Calculated properties

## α-quartz SiO2, pressure: 1.5 GPa
GW (G₀W₀@PBE) results
calculated min. direct gap: 9.420 eV
experiment: SiO2 (P42/mnm) at ambient pressure: optical gap 8.75 eV (single crystal, 290 K, optical absorption threshold)

## KLaHfO4 in P4/nmm
PBEsol results
lowest q = 0 optical phonon frequency ν_opt (minus sign if imaginary): 41.14 cm^-1

## ordered In0.25Ga0.25Al0.5N in P-42m, tetragonal, biaxial ε∥ = -0.5%, (001) plane
PBEsol results
strain-induced change in total energy: 0.458 meV/atom
average in-plane stress (σxx + σyy)/2 (tensile > 0): -1.171 GPa

## rock-salt NbC in Fm-3m, cubic
PBE results
V/N: 11 Å^3/atom
experiment: volume 11.16 Å³/atom (diffraction)

## Ti2SnBaO6 in Imm2, orthorhombic
RPBE results
remark: doubtful: it includes the strain energy of another functional's geometry
E_f: -2.5 eV atom⁻¹

## V2CuMnO7 in C2, monoclinic
SevenNet-l3i5 (machine-learned potential) results
compression modulus: 50 GPa

## WTeS6 in R-3, rhombohedral
PET-OMAD-S (machine-learned potential) results
remark: without LO-TO splitting
ω_max(Γ): 403 cm^-1

## cubic HfSrO3
PET-OMat-S (machine-learned potential) results
compression modulus: 162 GPa

## ordered Sn0.4Ge0.6Te in Cm, monoclinic
PBE+rVV10L results
calculated band gap Eg: 0.2 eV

## ordered InAs0.75Sb0.25 in Amm2, orthorhombic
PBE+D3 results
remark: doubtful: it includes the strain energy of another functional's geometry
ΔE relative to the I-42m configuration: 7.797 meV/atom

## MnS in R-3m, rhombohedral, at the lattice parameters of MnSe
PBE results
net magnetization: 0.0 Bohr magnetons per atom

## ordered PtNiGe0.5Si1.5 in Pm, monoclinic
LAK results
electronic DOS in a window of about ±0.2 eV centered on the Fermi energy: 0.314 states/eV per atom

## MnFeNi2 in P4/mmm, -1% biaxial strain in the (001) plane
PBEsol results
unit cell dimension a: 3.467 angstrom
unit-cell parameter c: 3.571 angstrom
mass density: 8.829 g/cm^3
average distance from each atom to its closest neighbor: 2.451 angstrom
distance from manganese to the closest atom in its first coordination shell: 2.451 angstrom
longest Mn–neighbour distance in the first coordination sphere: 2.488 angstrom

## NbTaC2 in R-3m
PET-OMat-S (machine-learned potential) results
V/N: 11 Å^3/atom

## VMgPI in P4/mmm, tetragonal
PET-OMat-S (machine-learned potential) results
polycrystalline shear modulus in the Voigt-Reuss-Hill approximation: 29.53 GPa
Young's modulus (Voigt–Reuss–Hill average): 75.90 GPa
maximum zone-centre phonon frequency ω_max of the modelled cell: 327.6 cm^-1

## Ta6CrAg2O18 in C2/m, monoclinic
PBE+U results
unit cell dimension a: 13.14 angstrom
lattice parameter b: 7.584 angstrom
unit-cell parameter c: 8.310 angstrom
β angle of the conventional unit cell: 90.30 degrees

## SnReS2Te2 in P3m1
PBEsol results
remark: doubtful: it includes the strain energy of another functional's geometry
E_f: -0.1 eV atom⁻¹

## ZrSiO4 in P2_1/c, monoclinic
PBEsol results
electron effective mass m*: 0.98 m_0

## CuLaS2 in P2_1/c, monoclinic, +2% strain applied along the [010] axis
PBEsol results
V/N: 20 Å^3/atom
experiment: unstrained CuLaS2 (P21/c): volume 20.70 Å³/atom (diffraction)

## Ru3MoZr2Si3 in Amm2, orthorhombic, +1.5% biaxial strain parallel to (001), zero out-of-plane strain
PBEsol results
electronic DOS in a window of about ±0.2 eV centered on the Fermi energy: 0.616 states/eV per atom
strain-induced change in total energy: 9.630 meV/atom
average in-plane stress (σxx + σyy)/2 (tensile > 0): 7.054 GPa

## bismoclite (BiOCl), +1% strain applied along the [001] axis
LDA results
strain-induced change in total energy: 0.244 meV/atom
axial stress under uniaxial loading (tensile positive): 0.463 GPa

## ordered Mg0.5Zn0.5O in P3m1, trigonal
LDA results
remark: doubtful
lowest q = 0 optical phonon frequency ν_opt (minus sign if imaginary): 127.0 cm^-1

## AlGa2P3 in I-4m2, tetragonal
PBE results
lowest q = 0 optical phonon frequency ν_opt (minus sign if imaginary): 96.42 cm^-1

## ordered In0.4Ga0.2Al0.4P in Cm, monoclinic, biaxial ε∥ = -3%, (010) plane
GFN1-xTB (tight binding) results
V/N: 22 Å^3/atom